Computed values

PET-OMAD-S (machine-learned potential) run on AuBiS₂ (P6̄m2) finished: volume = 27.1 Å³ per atom
PET-MAD-S 1.6 (machine-learned potential) run on Mg₅CdO₆ (C2/m), under biaxial strain of +1.5% in the (001) plane finished: volume = 10.2 Å³ per atom
LDA run on ordered Sc₀.₅In₀.₅N (R3̄m) (remark: without LO-TO splitting) finished: top zone-centre optical mode = 596 cm-1
GW (G0W0@PBE) run on ordered In₀.₇₅Ga₀.₂₅P (Pmm2), under biaxial strain of +3% in the (001) plane finished: computed smallest direct gap = 1.040 eV [experiment: In0.75Ga0.25P (P63mc): band gap 1.6 eV (nanostructure, 10 K, photoluminescence assigned to band-to-band emission)]
optB88-vdW run on ordered Hf₀.₅Zr₀.₅O₂ (Pmmn) finished: computed electronic band gap = 4.20 eV
PBE run on Hf3CN2 (Cmmm) finished: volume = 12.0 Å³ per atom
PBEsol run on HfTi3O8 (Cmmm), -1.5% biaxial strain in the (100) plane (remark: doubtful) finished: electron band mass = 0.82 m_0
PBE+D3(BJ) run on 2H-zinc sulphide finished: bulk modulus = 76 GPa [experiment: bulk modulus 76 GPa (single crystal)]
PBEsol run on InGa2As3 (I-4m2), +1.2% biaxial strain in the (001) plane finished: lowest q = 0 optical phonon frequency ν_opt (minus sign if imaginary) = 54.75 cm-1
PBE run on Pt₂AgCu₅ (Cmmm), (010) biaxial strain, ε_∥ = +1.5%, ε_⊥ = 0 (remark: doubtful) finished: density of states within about 0.2 eV of the Fermi energy = 0.370 states/eV per atom
PBEsol run on FeCo₂NiB₂ (Cm), under biaxial strain of +2% in the (010) plane finished: lattice parameter a = 7.067 angstrom, unit cell dimension b = 4.086 angstrom, c = 5.036 angstrom, crystal density = 8.134 g/cm^3, mean nearest-neighbor separation = 2.101 angstrom, shortest bond length from B to its first coordination sphere = 2.037 angstrom
PW91 run on HfSn₃O₈ (Pmmm) finished: hole effective mass (harmonic mean over directions) = 1.624 m_0